NaCr$_{2}$Pd$_{3}$ (#74) / PBE / largest local spin magnetic moment μ$_{spin}$ 3.430 Bohr magnetons
Mn$_{4}$Se$_{3}$Te (#25), -1.2% uniaxial strain along [100] / r²SCAN / largest local spin magnetic moment μ$_{spin}$ 4.282 Bohr magnetons
Cu$_{4}$SbCo$_{3}$O$_{8}$ (#166) / r²SCAN / largest local spin magnetic moment μ$_{spin}$ 2.730 Bohr magnetons
GaFeBa2F9 (P21) / r²SCAN / largest local spin magnetic moment μ$_{spin}$ 3.680 Bohr magnetons
FeOF (Pmn21), -1.2% biaxial strain in the (001) plane / r²SCAN / largest local spin magnetic moment μ$_{spin}$ 3.979 Bohr magnetons / ΔE vs. the undeformed cell 1.988 meV atom⁻¹ / average in-plane normal stress (+ tensile, − compressive) -2.296 GPa; vs experimental value: unstrained FeOF (P42/mnm): ordered moment 4.8 μB (for Fe, 4.2 K)
Li$_{2}$MnO$_{3}$ (#12) / PBEsol (remark: not the ground state) / largest local spin magnetic moment μ$_{spin}$ 2.489 Bohr magnetons; vs experimental value: Li2MnO3 (monoclinic layered honeycomb, C2/m): ordered moment 2.29 μB (single crystal, for Mn, 10 K, single-crystal neutron diffraction)
AgCrTe$_{2}$ (#160), +3% biaxial strain in the (0001) plane, other dimensions held / r2SCAN+rVV10 / largest local spin magnetic moment μ$_{spin}$ 3.285 Bohr magnetons / ΔE vs. the undeformed cell 16.07 meV atom⁻¹ / average in-plane normal stress (+ tensile, − compressive) 3.081 GPa
VSnTe$_{4}$ (#10) / HSEsol (remark: not the ground state) / largest local spin magnetic moment μ$_{spin}$ 1.809 Bohr magnetons
chromium(III) oxide chloride, two-dimensional structure, +2.4% biaxial strain in its plane / revPBE / largest local spin magnetic moment μ$_{spin}$ 3.087 Bohr magnetons
Fe3Se4 (C2/m), spins alternating (010) planes / PBEsol (remark: doubtful) / largest local spin magnetic moment μ$_{spin}$ 0.009 Bohr magnetons; vs experimental value: Fe3Se4 (monoclinic Cr3S4 type, C2/m): ordered moment 2.89 μB (powder, for Fe, 4.2 K, neutron diffraction)
CrFeBr$_{6}$, two-dimensional structure, +0.8% biaxial strain in its plane / rSCAN (remark: not the ground state) / largest local spin magnetic moment μ$_{spin}$ 3.910 Bohr magnetons
Mn$_{2}$ZnO$_{3}$ (#71) / PBE+U / largest local spin magnetic moment μ$_{spin}$ 4.580 Bohr magnetons
CrVO$_{3}$ (#155) / PBE / largest local spin magnetic moment μ$_{spin}$ 2.571 Bohr magnetons
MnFeBr$_{4}$, two-dimensional structure / PBEsol+U / largest local spin magnetic moment μ$_{spin}$ 4.586 Bohr magnetons
FePt$_{2}$Ge$_{2}$ (#63) / PBE / largest local spin magnetic moment μ$_{spin}$ 2.570 Bohr magnetons
Rb3FeF6 (I4/mmm) / PBE / largest local spin magnetic moment μ$_{spin}$ 4.346 Bohr magnetons
HfMn2Pd9 (R-3m) / PBE / largest local spin magnetic moment μ$_{spin}$ 3.960 Bohr magnetons
Ti$_{3}$VO$_{8}$ (#115), +1.6% uniaxial strain along [001] / PBE / largest local spin magnetic moment μ$_{spin}$ 0.968 Bohr magnetons / ΔE vs. the undeformed cell 0.852 meV atom⁻¹ / σ (uniaxial, tension positive) 1.559 GPa
VSnSe4, sheet, -1% uniaxial strain along a shortest lattice vector / LDA (remark: doubtful) / largest local spin magnetic moment μ$_{spin}$ 0.000 Bohr magnetons
Cr$_{3}$As$_{2}$O$_{8}$ (#14) / r²SCAN / largest local spin magnetic moment μ$_{spin}$ 3.720 Bohr magnetons
MnP-type iron(III) phosphide / PBE+D2 / largest local spin magnetic moment μ$_{spin}$ 0.611 Bohr magnetons; vs experimental value: ordered moment 0.37 μB (MnP-type orthorhombic, helimagnetic, for Fe, neutron diffraction)
Sr$_{3}$CdIrO$_{6}$ (#167), +1.6% biaxial strain in the (0001) plane, other dimensions held / LDA / largest local spin magnetic moment μ$_{spin}$ 0.344 Bohr magnetons / average in-plane normal stress (+ tensile, − compressive) 4.182 GPa
NbMoO5 (Amm2), +2% biaxial strain in the (010) plane, other dimensions held / PBEsol (remark: doubtful) / largest local spin magnetic moment μ$_{spin}$ 0.455 Bohr magnetons / ΔE vs. the undeformed cell 14.57 meV atom⁻¹
Mn3NiGe2O8 (Imma) / r²SCAN / largest local spin magnetic moment μ$_{spin}$ 4.530 Bohr magnetons
Cr$_{2}$OSBr$_{2}$ (#25) / LDA+U / largest local spin magnetic moment μ$_{spin}$ 3.034 Bohr magnetons
beta-manganese(II) pyrovanadate / PBE0 / largest local spin magnetic moment μ$_{spin}$ 4.477 Bohr magnetons; vs experimental value: Mn2V2O7 (alpha, triclinic, P-1): ordered moment 5.19 μB (single crystal, for Mn, 4 K, single-crystal neutron diffraction refinement)
MnZn$_{4}$S$_{5}$ (#156), P3m1 order with 20% unlike pairs / PBE+U / largest local spin magnetic moment μ$_{spin}$ 4.545 Bohr magnetons
Ni2SbVO6 (R3) / r²SCAN / largest local spin magnetic moment μ$_{spin}$ 1.820 Bohr magnetons
Ni$_{3}$SO$_{6}$ (#146), spins ferromagnetic / optB88-vdW / largest local spin magnetic moment μ$_{spin}$ 1.599 Bohr magnetons
SrNbNi4O8 (P4/m) / r²SCAN / largest local spin magnetic moment μ$_{spin}$ 1.170 Bohr magnetons
NiPtF$_{6}$ (#148) / HSEsol / largest local spin magnetic moment μ$_{spin}$ 1.756 Bohr magnetons
Mg2FeNbO6 (P21/m) / PBE+U / largest local spin magnetic moment μ$_{spin}$ 4.290 Bohr magnetons